Q: What does LDA give for Cl₂S₄Sc₂V (No. 139)?
A: The total magnetic moment per atom is 0.11 μB/atom.

Q: What does GGA-PBEsol give for KLaZr2O6 (P4/mmm)?
A: The volume per atom is 13.9 Å³ per atom.

Q: What does LDA give for OSn (No. 36) (at p = 1 GPa)?
A: The computed lowest direct bandgap is 1.417 eV.
Measurements on OSn (P4/nmm) at ambient pressure find a smallest direct gap of 2.27 eV.

Q: What does PBE0 give for KLaO₆Ti₂ (No. 123)?
A: The computed band gap E_g is 4.08 eV.

Q: What does PET-OMAD-S (machine-learned potential) give for BGaSb₂ (No. 115)?
A: The formation energy from the elements is 0.25 eV atom⁻¹.

Q: What does LDA give for BiGeSbTe₄ (No. 166) (at p = 2 GPa)?
A: The volume per atom is 29.2 Å³ per atom.

Task: estimate the PBE+rVV10L result for Ge₂SbScTe₅ (No. 156) (remark: doubtful: it includes the strain energy of another functional's geometry).
Answer: formation energy from the elements -0.39 eV atom⁻¹

Q: What does MACE-MPA-0 (machine-learned potential) give for Ge₃N₈Sn₃ (No. 166)?
A: The bulk modulus B_0 is 180 GPa.

Task: estimate the SCC-DFTB (tight binding) result for R8 Si (R-3).
Answer: volume per atom 18.2 Å³ per atom
In the lab, Si (Fd-3m) shows a volume of 20.02 Å³/atom (diffraction).

Q: What does PET-OMat-S (machine-learned potential) give for Al₂O₆ScY (No. 164) (-0.5% equibiaxial strain in (10-10))?
A: The volume per atom is 11.2 Å³ per atom.

Task: estimate the GFN1-xTB (tight binding) result for AsGa₄N₃ (No. 156) (+1.5% uniaxial deformation along [1-100]).
Answer: energy difference ΔE with respect to the unstrained lattice 1.061 meV atom⁻¹ and stress along the uniaxial loading direction (positive for tension) 1.484 GPa

Q: What does GGA-PBEsol give for 3R-CuO₂Sc?
A: The computed band gap E_g is 2.17 eV.
Experimentally, it has an optical gap of 3.88 eV (3-layer polytype, powder, UV-vis absorption spectra).

Task: estimate the GGA-PBEsol result for O₄TaY (No. 4) (+2% biaxial strain parallel to (001), zero out-of-plane strain).
Answer: hole effective mass (harmonic mean over directions) 1.868 m0 and mean biaxial stress (tension positive) 8.661 GPa

Task: estimate the optB88-vdW result for In₆SSe₄Te (No. 8).
Answer: electron effective mass 0.19 m0

Task: estimate the r²SCAN result for antifluorite Be₂Si (-0.5% equibiaxial strain in (001)).
Answer: volume per atom 12.2 Å³ per atom

Q: What does GGA-PBE give for O₈ScSi₂Ta (No. 119) (+2% uniaxial deformation along [001])?
A: The mean transverse strain ε_trans is -0.632 %.

Q: What does PET-OMAD-S (machine-learned potential) give for Al₃Ga₃InN₇ (No. 8)?
A: The volume per atom is 11.5 Å³ per atom.

Q: What does revPBE give for B2NP (R3m)?
A: The volume per atom is 8.9 Å³ per atom.

Task: estimate the GFN1-xTB (tight binding) result for Mo₃ReS₈ (No. 187) (remark: doubtful: it relaxed to a cell whose proportions differ from the given one's by over 8%; without LO-TO splitting).
Answer: maximum zone-center phonon frequency (no LO-TO splitting) 403 cm⁻¹

Q: What does r²SCAN give for an atomically thin sheet of HfPtSSe₃ (remark: doubtful)?
A: The E_vac − E_CBM is 4.93 eV.

Q: What does GGA-PBEsol give for AlB2-type Si₂Y (+3% biaxial strain parallel to (0001), zero out-of-plane strain)?
A: The frequency of the lowest Γ-point optical mode (negative values denote imaginary frequencies) is 145.5 cm⁻¹.

Q: What does PET-OMAD-S (machine-learned potential) give for TiWAl6 (P4/mmm) (-1.6% biaxial strain in the (001) plane)?
A: The frequency of the lowest Γ-point optical mode (negative values denote imaginary frequencies) is 122.5 cm⁻¹.

Task: estimate the GGA-PBEsol result for InGaSb2 (P3m1).
Answer: formation energy from the elements -0.06 eV atom⁻¹

Q: What does RPBE give for Al₂O₃ (No. 148) (shear strain of +3% between the [1-100] and [0001] directions)?
A: The energy difference ΔE with respect to the unstrained lattice is 2.376 meV atom⁻¹ and the σ_shear is 2.609 GPa.